Computed values

We ran HSE on orthorhombic SnZn2Mg2SiO8 [Imm2] and found that its calculated energy gap is 3.8 eV. We ran HSE on a (10-10)-oriented surface of h-magnesium oxide [P63/mmc] (15.2 Å thick film) and found that its calculated energy gap is 4.5 eV. Experimentally, bulk MgO (phase not stated) has a band gap of 7.8 eV (bulk value, approximate). When a film, in (110) orientation, of tungsten (W) (t ≈ 11 Å, outermost W atoms replaced with Fe) is calculated with GGA-PBE, the calculated energy gap is 0.0 eV. When a film, in (11-20) orientation, of aluminum arsenide (AlAs) (thickness ≈ 9 Å) is calculated with GGA-PBEsol, the calculated energy gap is 0.0 eV. We ran PBE+D3 on the (11-20) surface of In3GaP4 [R3m] (6.1 Å film) and found that its calculated energy gap is 0.6 eV. Experimentally, In0.75Ga0.25P (P63mc) has a band gap of 1.6 eV (nanostructure, 10 K, photoluminescence assigned to band-to-band emission). We ran DFT-LDA on a (001)-oriented surface of orthorhombic Pb3Se2Te [Immm] (6.6 Å thick film) and found that its calculated energy gap is 0.0 eV. We ran PBE+D3(BJ) on the (11-20) surface of Si2CGe [R3m] (7.0 Å film) and found that its calculated energy gap is 0.0 eV. When monoclinic LuYLa2O6 [Cm] is calculated with HSE06@PBE, the calculated energy gap is 5.7 eV.